Compound & Space group & System & measured & Theory & Remark & Result \\
\hline
WMoTe4 & - & sheet, +2.4% biaxial strain in its plane & - & Stillinger-Weber (force field) & without LO-TO splitting & highest optical phonon frequency at Γ 316 1/cm \\
Sc2InAlN4 & R-3m & +2% uniaxial strain along [0001] & - & DFT (PBEsol) & without LO-TO splitting & highest optical phonon frequency at Γ 664 1/cm \\
Na2CsScF6 & I4/m & - & - & PET-MAD-S 1.6+D3(BJ) (machine-learned potential) & - & lowest ω_opt(Γ) (< 0 if imaginary) -143.5 1/cm \\
zinc-blende indium monophosphide & - & +1% biaxial strain in the (001) plane, other dimensions held & - & PET-OMAD-S+D3(BJ) (machine-learned potential) & - & strain energy per atom 2.314 meV atom⁻¹; average in-plane stress (σ_xx + σ_yy)/2 (tensile > 0) 1.442 GPa \\
AgSbO2 & Pmc21 & - & - & DFT-LDA & - & effective mass of electrons 0.30 m_e \\
Sn2SeO3 & R-3m & - & - & WC & - & E_form -1.24 eV/atom \\
CaGa2 & P6/mmm & started as P-3m1 & a = 4.314, c = 4.314 Å (AlB2 type) & DFT (PBEsol) & - & mass per unit volume 4.669 g/cm^3; average nearest-neighbor distance ⟨d_NN⟩ 2.727 Å; c-axis lattice parameter 3.932 Å \\
SnSi2Ge3 & P3m1 & - & - & DFT (r2SCAN) & - & E_form 0.08 eV/atom \\
Ba2FeTaO6 (barium iron tantalate) & P4/mmm & +3% biaxial strain in the (001) plane & - & rSCAN & not the ground state & density of states within about 0.2 eV of the Fermi energy 0.091 states/eV per atom; electron spin polarization in an energy window around E_F -52.86 %; maximum local spin moment 4.055 Bohr magnetons \\
WMo3S4Te4 & Pm & -1.5% biaxial strain in the (001) plane & - & DFT (PBE) & - & calculated band gap 0.61 eV \\
ZnGeN2 (zinc germanium dinitride) & P3m1 & - & ZnGeN2 (Pna21): band gap 3.4 eV (direct) & hybrid DFT (HSE06) & - & calculated minimum direct band gap 0.580 eV \\
ordered Sn0.625Ge0.375O & Cm & - & - & hybrid DFT (HSE06) & - & calculated band gap 2.46 eV \\
B1 indium monoantimonide & - & - & InSb (F-43m): volume 33.98 Å³/atom (diffraction) & DFT (PBEsol) & - & volume 27.5 Å³ per atom \\
EuFe6Sn4Ge2 & P6/mmm & - & - & PBE+U & - & net magnetic moment μ 0.44 μB per atom \\
BiSbSeTe2 & - & freestanding sheet, +2% biaxial strain in its plane & - & HSEsol & doubtful & conduction band minimum below the vacuum level 4.96 eV \\
Ga5AlAs6 & Cm & -0.5% biaxial strain in the (001) plane & - & DFT (PBE) & - & direction-averaged hole mass m_h (harmonic mean) 0.085 m_e; strain energy per atom 0.476 meV atom⁻¹; average in-plane stress (σ_xx + σ_yy)/2 (tensile > 0) -0.626 GPa \\
InGa2AlSb4 & P1 & P1 order with 67% unlike pairs & - & DFT (r2SCAN) & - & volume 30.6 Å³ per atom \\
LiAsO2 (lithium metaarsenite) & P3m1 & - & - & r2SCAN+D3(BJ) & - & E_form -1.43 eV/atom \\
TiMo3Te8 & P-6m2 & - & - & rVV10 & - & E_form -0.26 eV/atom \\
Ca2BiTaO6 & I4/m & at 2 GPa & - & optB88-vdW & - & effective mass of electrons 0.61 m_e \\
Tl3Ga3Se4Te2 & - & sheet & - & HSE06@PBE & - & calculated band gap 1.22 eV \\
ordered Ga0.5Al0.5P & R3m & +3.6% shear strain between [0001] and [1-100] & - & GLLB-SC & - & direction-averaged hole mass m_h (harmonic mean) 0.325 m_e \\
La2Sb & I4/mmm & +1.6% biaxial strain in the (001) plane, other dimensions held & - & PET-OMAD-S (machine-learned potential) & - & strain energy per atom 5.175 meV atom⁻¹; average in-plane stress (σ_xx + σ_yy)/2 (tensile > 0) 1.590 GPa \\
K2AgGaH6 & Fm-3m & at 3 GPa & - & MACE-MPA-0 (machine-learned potential) & - & volume 11.7 Å³ per atom \\